DFT results

Q: What does r²SCAN give for beta-Mn2V2O7 (C2/m)?
A: The cell volume per atom is 12.4 Å³ per atom.
In experiments on it, the volume is 12.85 Å³/atom (diffraction).

Task: estimate the MACE-MPA-0+D3(BJ) (machine-learned potential) result for MoWS4 (C2/m).
Answer: cell volume per atom 18.0 Å³ per atom